First-principles data

According to DFT-r2SCAN, Ni$_2$ScB$_2$ in I4/mmm has an average volume per atom of 10 Å3/atom.
According to r2SCAN+rVV10, BaAu2SiS4 in I222 has an average volume per atom of 24 Å3/atom.
At the r2SCAN+rVV10 level, PaLa$_2$Cs$_3$S$_6$ in C2/m shows an average volume per atom of 31 Å3/atom.
At the DFT-r2SCAN level, CaSe$_2$O$_6$ in P2$_1$/c shows an average volume per atom of 17 Å3/atom.
At the DFT-r2SCAN level, AlPtScSi in C2/m shows an average volume per atom of 16 Å3/atom.
According to DFT-r2SCAN, SnIr in P6/mmm has an average volume per atom of 20 Å3/atom. Experiment gives SnIr (P63/mmc) a volume of 19.05 Å³/atom (diffraction).
According to DFT-r2SCAN, AlTiNi$_2$ in Fm$\bar{3}$m has an average volume per atom of 12 Å3/atom.
At the DFT-r2SCAN level, Au$_5$PtBa$_6$ in Cmmm shows an average volume per atom of 31 Å3/atom.
According to DFT-r2SCAN, Ni$_{14}$CrGe in P4/mmm has an average volume per atom of 11 Å3/atom.
At the DFT-r2SCAN level, CsF$_4$ in P2$_1$/c shows an average volume per atom of 20 Å3/atom.
According to DFT-r2SCAN, Ru$_3$CoY$_2$Si$_4$ in P$\bar{4}$m2 has an average volume per atom of 16 Å3/atom.
According to DFT-r2SCAN, Y5Zr in Amm2 has an average volume per atom of 31 Å3/atom.
According to r2SCAN+rVV10, Bi$_2$AgLa in P4/nmm has an average volume per atom of 28 Å3/atom.
At the DFT-r2SCAN level, Sc7Cl10 in C2/m shows an average volume per atom of 24 Å3/atom. Experiment gives Sc7Cl10 (C2/m) a volume of 23.71 Å³/atom (diffraction).
According to DFT-r2SCAN, Zn$_5$Mg$_7$Ca in Imm2 has an average volume per atom of 19 Å3/atom.
At the r2SCAN+U level, CoO$_2$ in C2/m shows an average volume per atom of 10 Å3/atom. When CoO2 (Cm) is measured, the volume is 10.12 Å³/atom (diffraction).